Computed values

- TaNbO5 (I4mm), at 2 GPa: PET-OMat-S (machine-learned potential) atomic volume 19.2 Å³/atom
- AlSi2O6 (C222): GGA-PBEsol atomic volume 15.1 Å³/atom
- PbSnTe2 (P4/mmm), +1.5% uniaxial strain along [100]: PET-MAD-S 1.6 (machine-learned potential) atomic volume 34.0 Å³/atom
- Ga3As2Sb (Cm): GGA-PBE atomic volume 26.0 Å³/atom
- InGa3P4 (Cm), (100) plane strained biaxially by +3.6%: GGA-PBEsol atomic volume 22.5 Å³/atom
- HfNbTi2Si4 (Pmmm), at 5 GPa: r²SCAN atomic volume 15.0 Å³/atom
- LiSbTi2S6 (R3): SevenNet-l3i5 (machine-learned potential) atomic volume 20.1 Å³/atom
- α-GeTe (R3m): r²SCAN atomic volume 28.0 Å³/atom; vs expt.: GeTe (Fm-3m): volume = 27.27 Å³/atom (diffraction)
- Na2VNO6 (R32): PET-OMat-S+D3(BJ) (machine-learned potential) atomic volume 13.8 Å³/atom
- Ti4Pt3NiGe4 (R3m), (0001) plane strained biaxially by +1.5%: r²SCAN atomic volume 17.2 Å³/atom
- Ge2CO2 (I-4m2): PET-MAD-S 1.6+D3(BJ) (machine-learned potential) atomic volume 11.8 Å³/atom
- Ga4Se3S (R3m): PET-OMat-S+D3(BJ) (machine-learned potential) atomic volume 23.7 Å³/atom
- In3GaNSb3 (Pmm2): GGA-PBEsol atomic volume 27.3 Å³/atom
- HfMoSi4 (Cmme): GGA-PBE atomic volume 15.0 Å³/atom
- W3MoO12 (Amm2): GGA-PBE atomic volume 14.4 Å³/atom
- Ge3Si5 (Pm), under uniaxial strain of -1.6% in the [100] direction: PET-OMat-S (machine-learned potential) atomic volume 21.3 Å³/atom
- GeSi4 (R3m), under uniaxial strain of +2% in the [0001] direction: GFN1-xTB (tight binding) atomic volume 22.7 Å³/atom
- TiTaWMo (Cmm2), (010) plane strained biaxially by +1.6%: GGA-PBE atomic volume 16.7 Å³/atom
- Fe3Pt2Pd3Ni4 (P2/m): PET-OMat-S (machine-learned potential) atomic volume 13.2 Å³/atom
- WMoS2Te2 (P3m1): PBE+D3(BJ) atomic volume 20.6 Å³/atom
- Ge15Si (Pm): GFN1-xTB (tight binding) atomic volume 24.2 Å³/atom
- Hf2HF (P-4m2), at 6 GPa: PET-OMat-S (machine-learned potential) atomic volume 13.3 Å³/atom
- InGaSe2 (P3m1): rev-vdW-DF2 atomic volume 27.3 Å³/atom
- GeSi3 (C2): GGA-PBE atomic volume 19.2 Å³/atom